| Formula | Symmetry | Case | Theory | Refractive index at 589 nm with excitons | experiment |
|---|---|---|---|---|---|
| cubic perovskite SrSiO$_{3}$ | - | +3% uniaxial strain along [110], other dimensions held | HSE06+BSE | 2.010 | unstrained SrSiO3 (monoclinic): refractive index 1.599 (at 589 nm, smaller of two listed indices) |
| CdZnSn$_{2}$O$_{6}$ | R3, No. 146 | on the lattice of CoZnSn2O6 | HSE06+BSE | 2.053 | - |
| Mg$_{2}$GeO$_{4}$ | Fd$\bar{3}$m, No. 227 | +2% biaxial strain in the (001) plane, other dimensions held | HSE06+BSE | 1.863 | unstrained Mg2GeO4 (Fd-3m): refractive index 1.769 (powder, at 589 nm, grain immersion in white light) |
| InGaAl2O6 | R-3 | -1% uniaxial strain along [0001] | HSE06+BSE | 1.949 | - |
| BaAl$_{2}$O$_{4}$ | Ama2, No. 40 | - | HSE06+BSE | 1.794 | BaAl2O4 (P63): refractive index 1.683 (at 589 nm) |
| PbBrI | P21/m | - | HSE06+BSE | 2.702 | - |
| InPO$_{4}$ | I4$_{1}$/amd, No. 141 | on the lattice of LuPO4 | HSE06+BSE | 1.895 | unstrained InPO4 (orthorhombic, Cmcm): refractive index 1.623 (greatest principal value) |
| HfSn$_{3}$O$_{8}$ | P$\bar{4}$m2, No. 115 | -1.5% uniaxial strain along [001] | HSE06+BSE | 1.966 | - |